We ran PBE+D3(BJ) on tetragonal Cd1 S2 Zn1 [P4̄m2] ((001) plane strained biaxially by +2.4%) and found that its computed Eg^dir is 1.624 eV.
When cubic C4 Ta3 Ti1 [Pm3̄m] is calculated with PBEsol, the E_form is -0.78 eV atom⁻¹.
When tetragonal strontium acetylide [I4/mmm] (+2% [110] uniaxial strain) is calculated with CHGNet 0.3.0 (machine-learned potential), the strain energy Es is 0.846 meV per atom and the uniaxial stress (tension positive) is 0.672 GPa.
When hexagonal platinum monogermanide [P6₃/mmc] is calculated with PET-MAD-S 1.6 (machine-learned potential), the lowest q = 0 optical phonon frequency ν_opt (minus sign if imaginary) is 65.54 cm-1.
When trigonal Al1 As3 In2 [P3m1] (keeping the In₂AlSb₃ lattice) is calculated with PBE0 (remark: doubtful: the run may have ended in a false, metastable or unconverged electronic or spin state), the computed Eg^dir is 0.551 eV.
When zinc-blende CdTe [F-43m] (-1.5% biaxial strain in the (110) plane) is calculated with PBEsol, the computed Eg^dir is 0.600 eV. Experiment gives unstrained CdTe (F-43m) a band gap of 1.49 eV (300 K).
When tetragonal Ge1 Ru1 Si1 [P4/nmm] is calculated with PET-MAD-S 1.6 (machine-learned potential), the E_form is -0.26 eV atom⁻¹.
When rhombohedral N2 Sc1 Y1 [R3m] is calculated with PBEsol, the E_form is -1.61 eV atom⁻¹.
When zinc-blende GaAs [F-43m] is calculated with GFN1-xTB (tight binding), the atomic volume is 24.1 A^3/atom. As measured, it has a volume of 22.59 Å³/atom (diffraction).
We ran PBEsol on CsO [Immm] (+1.2% biaxial strain in the (001) plane) and found that its atomic volume is 25.8 A^3/atom. Experiment gives unstrained CsO (Immm) a volume of 26.11 Å³/atom (diffraction).
When zinc-blende ZnSe [F-43m] (+2% biaxial strain in the (111) plane) is calculated with PET-OMat-S (machine-learned potential), the average lattice thermal conductivity at room temperature is 12.18 W/mK, the in-plane (⊥ c) lattice thermal conductivity at room temperature is 11.80 W/mK, the c-axis lattice thermal conductivity at room temperature is 12.94 W/mK and the mean phonon thermal conductivity κph at room temperature, excluding phonon-isotope scattering is 12.85 W/mK. Measurements on unstrained ZnSe (F-43m) find a thermal conductivity of 18 W/(m K) (polycrystal, CVD), a thermal conductivity of 19 W/(m K) (300 K) and a thermal conductivity of 0.19 W/(cm K) (298 K).
When BaMg2As2 [C2/m] is calculated with PBEsol, the modulus of rigidity (Hill average) is 34.97 GPa, the Young's modulus (Voigt–Reuss–Hill average) is 84.76 GPa, the max. Γ phonon freq. (computed cell) is 296.5 cm-1, the polycrystalline Poisson's ratio ν (Hill average) is 0.212, the vL (polycrystal) is 4.761 km/s and the transverse sound velocity vt of the polycrystalline aggregate is 2.878 km/s.
We ran PET-MAD-S 1.6 (machine-learned potential) on tetragonal Cu1 Nb1 Pt1 Ru1 [P4mm] and found that its modulus of rigidity (Hill average) is 45.52 GPa, its Young's modulus (Voigt–Reuss–Hill average) is 127.3 GPa, its elastic stiffness constant C11 is 263.6 GPa, its elastic stiffness constant C12 is 258.4 GPa, its elastic stiffness constant C13 is 127.6 GPa and its elastic stiffness constant C33 is 331.3 GPa.
When cubic O1 Se3 Zn4 [P4̄3m] is calculated with PBEsol, the D_calc is 5.525 g/cm^3, the mean nearest-neighbour distance is 2.194 Å, the lattice constant a is 5.367 Å, the Se–neighbour distance averaged over the 4 closest atoms is 2.428 Å and the O–neighbour distance averaged over the 4 closest atoms is 2.053 Å.
We ran LAK on Mg2ZnTe3 [I-4m2] and found that its computed band-gap energy is 2.43 eV.
When rock-salt potassium bromide is calculated with PBEsol, the atomic volume is 35.2 A^3/atom. Experimentally, KBr (Fm-3m) has a volume of 35.69 Å³/atom (diffraction).